cubic MnFeNiGa (space group F-43m, #216) (under an applied pressure of 5 GPa) was studied in PBEsol, where its density of states within about 0.2 eV of the Fermi level equals 0.617 states/eV per atom, its mean Fermi velocity equals 1.606 10⁵ m/s, its spin polarisation near the Fermi level equals 82.10 % and its largest spin moment on one atom equals 2.679 μB.
cubic Cs2AgBiBr6 (space group Fm-3m, #225) was studied in HLE17, where its calculated smallest direct gap equals 3.135 eV. Experiment gives Cs2AgBiBr6 (Fm-3m) a smallest direct gap of 2.5 eV (film, optical absorption).
Within sX-LDA, monoclinic BaHBrCl (space group Pm, #6) (+0.5% isotropic strain within the (001) plane) is found to have a calculated band gap of 5.69 eV.
Within PBEsol, tetragonal PdNiGe (space group P4/nmm, #129) (+0.75% isotropic strain within the (110) plane) is found to have a calculated band gap of 0.00 eV.
full-Heusler TiNi2Sn was studied in PBEsol, where its density of states within about 0.2 eV of the Fermi level equals 0.654 states/eV per atom and its mean Fermi velocity equals 3.122 10⁵ m/s.
cubic NbMn4Pb (space group F-43m, #216) was studied in r2SCAN, where its net moment equals 2.17 μB per atom.
Rb2PbZnF6 (space group Fm-3m) was studied in vdW-DF, where its mean electron mass equals 0.68 electron masses.
CaGe2O5 (space group P-1) (+2% biaxial strain in the (100) plane, other dimensions held) was studied in HSE06 (remark: without LO-TO splitting), where its top optical phonon equals 846 cm⁻¹.
orthorhombic K2Ag4BiAs (space group Pmm2, #25) was studied in r2SCAN+SOC, where its volume equals 27.9 Å³ per atom.
Within HSE06, tetragonal AgCd2GaTe4 (space group I-42m, #121) is found to have a calculated band gap of 1.35 eV.
orthorhombic KLiCu2Br4 (space group I222, #23) (+1% strain along [010], no Poisson relaxation) was studied in PBEsol+D3 (remark: without LO-TO splitting), where its top optical phonon equals 351 cm⁻¹.
Within optB86b-vdW, orthorhombic Ti5Ir (space group Cmmm, #65) (remark: doubtful: it includes the strain energy of another functional's geometry) is found to have an energy of formation of -0.36 eV per atom.
rhombohedral In2Al3As2Sb3 (space group R3m, #160) (-4.5% isotropic strain within the (0001) plane) was studied in SevenNet-0 (machine-learned potential), where its lowest optical phonon at the zone centre (negative if imaginary) equals 25.12 cm⁻¹.
trigonal VTe2 (space group P-3m1, #164) (+3.6% shear deformation between [1-100] and [0001]) was studied in LDA, where its density of states within about 0.2 eV of the Fermi level equals 0.844 states/eV per atom, its mean Fermi velocity equals 3.043 10⁵ m/s, its largest spin moment on one atom equals 0.000 μB and its spin polarisation near the Fermi level equals 34.91 %.
trigonal Mg2Cd4SeTe5 (space group P3m1, #156) was studied in r2SCANh, where its calculated band gap equals 1.60 eV.
Within PBEsol, trigonal ordered In0.25Al0.75As (space group P3m1, #156) is found to have a volume of 24.1 Å³ per atom.
Within LDA, cubic Ag7Sn (space group Fm-3m, #225) (+1.5% isotropic strain within the (111) plane) is found to have a density of states within about 0.2 eV of the Fermi level of 0.252 states/eV per atom, an energy relative to the unstrained cell of 4.903 meV/atom and a mean in-plane stress, positive in tension of 3.020 GPa.
cotunnite-type CaH2 was studied in PBEsol, where its bulk modulus equals 50 GPa.
Within DSH, Mg3ZnGe2O8 (space group P-3m1) is found to have a calculated band gap of 6.68 eV.
Within optB88-vdW, trigonal RbKAg2Te2 (space group P-3m1, #164) is found to have a volume of 33.1 Å³ per atom.
Zr6CO2 (space group P-31m) was studied in LAK, where its density of states within about 0.2 eV of the Fermi level equals 0.717 states/eV per atom.
Within PBEsol, CuAsS2 (space group Pnma) is found to have a lowest optical phonon at the zone centre (negative if imaginary) of 38.75 cm⁻¹.
TaNi2Sn (space group Fm-3m) was studied in PET-OMat-S (machine-learned potential), where its longitudinal speed of sound in a polycrystal equals 4.395 km/s, its transverse speed of sound in a polycrystal equals 1.796 km/s and its elastic Debye temperature equals 246.4 K.
AgGaS2 (space group P3m1) was studied in DD-r2SCANH, where its calculated band gap equals 1.93 eV. Experiment gives AgGaS2 (I-42d) a band gap of 2.73 eV (direct).